First-principles data

GGA-PBE gives GdRh5 in P6/mmm a volume of 17 Å³ per atom. When GdRh5 (P6/mmm) is measured, the volume is 16.60 Å³/atom (diffraction).
r²SCAN predicts that orthorhombic BFe$_4$P in Pmn2$_1$, orthorhombic has a volume of 10 Å³ per atom.
at 1064 nm, r2SCAN carried to HSE06's gap by Miller's rule gives monoclinic B$_2$FLi$_3$O$_4$ in P2$_1$, monoclinic (wavelength: 1064) a highest phase-matchable effective SHG coefficient at 1064 nm of 0.69 pm/V, a d_eff²/n³ for phase-matched SHG at 1064 nm of 0.14 pm²/V², a powder SHG coefficient at 1064 nm of 0.54 pm/V and a largest nonlinear optical coefficient d at 1064 nm with all waves polarised in the same direction of 0.84 pm/V.
r²SCAN gives orthorhombic sodium fluoride in Cmmm, orthorhombic an enthalpy of formation of -2.9 eV/atom. When NaF (Fm-3m) is measured, the formation enthalpy is -574 kJ/mol (298 K).
GGA-PBE predicts that tetragonal CaF$_6$Sn$_2$ in P4$_2$/m, tetragonal has a crystallographic density D$_x$ of 2.56 g/cm3, an energy relative to competing phases of 50 meV/atom and a cohesion energy of 4.46 eV/atom.
r2SCAN+U predicts that monoclinic BeF$_8$W$_2$ in C2, monoclinic has a theoretical energy gap of 4.3 eV.
r2SCAN+rVV10 predicts that cubic Po$_4$TaTl$_3$ in I$\bar{4}$3m, cubic has a crystallographic density D$_x$ of 9.11 g/cm3, an energy relative to competing phases of 41 meV/atom and a cohesion energy of 3.30 eV/atom.
r²SCAN predicts that orthorhombic GeMnNi has a maximum on-site magnetic moment of 3.53 Bohr magnetons, a J$_s$ of 0.98 T, a magnitude of the spin polarization at the Fermi level of 3 % and a ferromagnetic stabilization energy relative to the lowest competing magnetic order of 6 meV per magnetic atom.
GGA-PBE gives hexagonal La2O3 in P-3m1 a net magnetic moment μ of 0.0 μ_B/atom.
HSE06 gives rhombohedral Ca$_4$O$_{12}$Sn$_3$Ti in R3, rhombohedral a volume of 13 Å³ per atom.
r²SCAN gives orthorhombic HfNb$_6$PTi$_2$ in Cmcm, orthorhombic an enthalpy of formation of -0.3 eV/atom.
GGA-PBE gives La6YPd3 in P63mc a volume of 30 Å³ per atom.
r²SCAN gives orthorhombic Ag$_2$PdS in Cmcm, orthorhombic a crystallographic density D$_x$ of 8.47 g/cm3, an energy relative to competing phases of 38 meV/atom, a cohesion energy of 3.39 eV/atom and an electronic DOS g(E$_F$) of 0.10 per eV per atom.
GGA-PBE predicts that trigonal GaLi$_5$ in P$\bar{3}$m1, trigonal has an enthalpy of formation of -0.2 eV/atom.
r2SCAN+U gives monoclinic Fe$_5$NiO$_8$ in P2/m, monoclinic an enthalpy of formation of -1.6 eV/atom.
HSE06 predicts that trigonal As$_2$CuInS$_6$ in P31c, trigonal has a theoretical E$_g$ (direct) of 1.94 eV.
GGA-PBE predicts that Mo2Ni3Si in P63/mmc has an enthalpy of formation of -0.3 eV/atom.
GGA-PBE gives hexagonal AuNdSb in P6$_3$/mmc, hexagonal an enthalpy of formation of -0.9 eV/atom.
GGA-PBE predicts that orthorhombic BaGeLi$_2$ in Pmmn, orthorhombic has a volume of 25 Å³ per atom.
optB86b-vdW predicts that hexagonal calcium carbonate in P6$_3$22, hexagonal has a net magnetic moment μ of 0.0 μ_B/atom.
r²SCAN predicts that hexagonal Be$_3$CoMo$_2$ in P6$_3$/mmc, hexagonal has a crystallographic density D$_x$ of 7.16 g/cm3, an energy relative to competing phases of -7 meV/atom, a cohesion energy of 4.82 eV/atom and an electronic DOS g(E$_F$) of 0.31 per eV per atom.
r²SCAN gives tetragonal Ge$_2$La$_2$MnRu in P4/nmm, tetragonal a theoretical energy gap of 0.0 eV.
r²SCAN predicts that tetragonal Bi$_2$Mn$_3$O$_2$Sr$_2$ in I4/mmm, tetragonal has a maximum on-site magnetic moment of 4.13 Bohr magnetons, a J$_s$ of 0.00 T, a magnitude of the spin polarization at the Fermi level of 0.0 % and a ferromagnetic stabilization energy relative to the lowest competing magnetic order of -219 meV per magnetic atom.
HSEsol predicts that monoclinic BrCl$_2$Sc$_2$ in C2/m, monoclinic has a volume of 24 Å³ per atom.